formula & space group & system & experiment & method & remark & cell volume per atom [Å³ per atom] \\
\hline
tetragonal cadmium selenogallate (CdGa2Se4) & P-42m, No. 111 & - & CdGa2Se4 (I-4): volume 25.28 Å³/atom (diffraction) & WC & - & 25 \\
rhombohedral Al4 As1 N1 P2 & R3m, No. 160 & - & - & r2SCAN0 & - & 18 \\
tetragonal ordered MgMnSi0.25Ge0.75 & I4mm, No. 107 & - & - & r²SCAN & - & 17 \\
cubic Ga1 In1 Ti1 Y1 & F-43m, No. 216 & - & - & SOGGA & not the ground state & 20 \\
NbNiPt & C2/c & +1.5% biaxial strain in the (001) plane & - & HSEsol & - & 14 \\
rhombohedral Cs2 H9 Mg3 Rb1 & R-3m, No. 166 & - & - & MACE-MPA-0 (machine-learned potential) & - & 16 \\
orthorhombic ordered CsLi2P0.5Sb0.5 & Pmm2, No. 25 & - & - & r2SCAN+D4 & - & 28 \\
MgHg2S3 & P3m1 & - & - & PET-OMAD-S (machine-learned potential) & - & 24 \\
Ra2LaMoO6 & Fm-3m & - & - & r²SCAN & - & 16 \\
monoclinic ordered Na0.5Li1.5SrS2 & Cm, No. 8 & - & - & r²SCAN & - & 22 \\
trigonal Hf1 N3 Nb1 Zr1 & P3m1, No. 156 & - & - & LDA & - & 11 \\
hexagonal-diamond Ge & P63/mmc & -1.2% biaxial strain in the (11-20) plane & unstrained Ge (Fd-3m): volume 22.64 Å³/atom (298 K, diffraction) & optB88-vdW & - & 24 \\
tetragonal Au1 H2 Ti2 & I4/mmm, No. 139 & - & - & r2SCAN+rVV10 & - & 11 \\
rhombohedral Be1 S1 Te1 Zn1 & R3m, No. 160 & ε_[0001] = +1.6%, uniaxial & - & r²SCAN & - & 22 \\
cubic ordered V3Sn0.5Ge0.5 & Pm-3, No. 200 & - & - & AM05 & - & 14 \\
monoclinic Br3 Zn1 & C2, No. 5 & - & - & PBEsol & - & 33 \\